formula; symmetry; system; method; remark; result; experiment
O6 Sn1 Ti1 Tl4; #31; -; r2SCAN+U; -; mean atomic volume 20.6 Å3/atom; -
S2 Sc1; #12; -; DFT (r2SCAN); -; "mass density 2.83 g/cc; decomposition energy (negative if stable) 74 meV/atom; cohesion energy 5.07 eV/atom"; -
LaIr2BeSi; I4mm; -; Meep, on r2SCAN; -; "dense-line contrast of the mask 96.3 %; mask's best-focus shift between two pitches 5.8 nm"; -
In2 Sc2 Se1 Te3; #160; -; DFT (r2SCAN); -; mean atomic volume 29.5 Å3/atom; -
La6 O12 Te1; #148; temperature: 900, bands: hse06, carriers: electrons, doping: 19; perturbation theory (r2SCAN); -; ε∞ (AMSET input) 4.1; -
Na1 S2 Ta1; #194; -; DFT (r2SCAN); -; magnetization M 0.00 μB/atom; -
MgZn2Ti2Nb2O12; R-3; -; hybrid DFT (HSE06); without LO-TO splitting; maximum zone-center phonon frequency (no LO-TO splitting) 771 cm-1; -
Li3W2O7; Cmc21; -; r2SCAN+rVV10; -; mean atomic volume 10.2 Å3/atom; -
H1 Mg6 N1 Sn2 (110) surface; #225; -; DFT (r2SCAN); -; specific surface energy 0.81 J m⁻²; -
Ga1 Ge2 Re2; #139; -; a learned potential, on a structure that the potential relaxed and DFT didn't; -; "MLIP-relaxed volume (no DFT relaxation) 14.39 Å3/atom; E_f (MLIP energy and geometry, not DFT-relaxed) 0.093 eV/atom; machine-learned force field energy above the hull of competing phases (MLFF-optimised geometry, not optimised by DFT) 158 meV/atom"; -
ilmenite-type zinc metasilicate; -; -; G0W0@r2SCAN, with spin-orbit coupling where it matters, at 300 K; -; G0W0 hole density-of-states effective mass 7.13 mₑ; -
Po2 Ru1; #58; -; DFT (r2SCAN); -; ΔHf -0.06 eV/atom; -
Mg2Ni4Cr3Mo3O24; Amm2; gap: HSE06, wavelength: 193, period: 100, width: 30, height: 150; Meep, on r2SCAN with the gap of HSE06; -; "wire-grid PER at 193 nm 34.5 dB; transmission of the wire grid at 193 nm 29 %"; -
La1 Pb2 Se5 Sn1 Tl1; #160; -; DFT (r2SCAN); -; magnetization M 0.00 μB/atom; -
Ag1 P6 Pd2 Sb2 Si3 (112) surface; #121; -; DFT-PBEsol; -; specific surface energy 0.94 J m⁻²; -
As1 In1 K1 Sb1 Zn1; #62; -; HSE06+D3; -; calculated VBM–CBM gap 0.46 eV; -
Cd1 Cs2 Sn1; #63; -; hybrid DFT (HSE06); -; calculated VBM–CBM gap 0.57 eV; -
In1 Sc1 Se1 Te1; #160; -; DFT (r2SCAN); -; "modulus of rigidity 24 GPa; Young modulus 59 GPa"; -
O12 Sb6 W1; #148; -; DFT (r2SCAN); -; K0 22 GPa; -
Al1 Co1 Ru1 Ti1; #216; -; DFT-PBEsol; -; ΔHf -0.73 eV/atom; -
Bi2 Ge3 Te6; #166; -; hybrid DFT (HSE06); -; calculated VBM–CBM gap 0.94 eV; band gap 0.24 eV (0 K)
Ca1 Na2 Si4; #166; -; r2SCAN+rVV10; -; magnetization M 0.00 μB/atom; -
Na2 Pt3 Sb1 (10-17) surface; #166; -; DFT (r2SCAN); -; specific surface energy 0.93 J m⁻²; -
2H-copper gallium oxide; #194; -; r2SCAN+U; -; mean atomic volume 10.9 Å3/atom; CuGaO2 (R-3m): volume 11.32 Å³/atom (diffraction)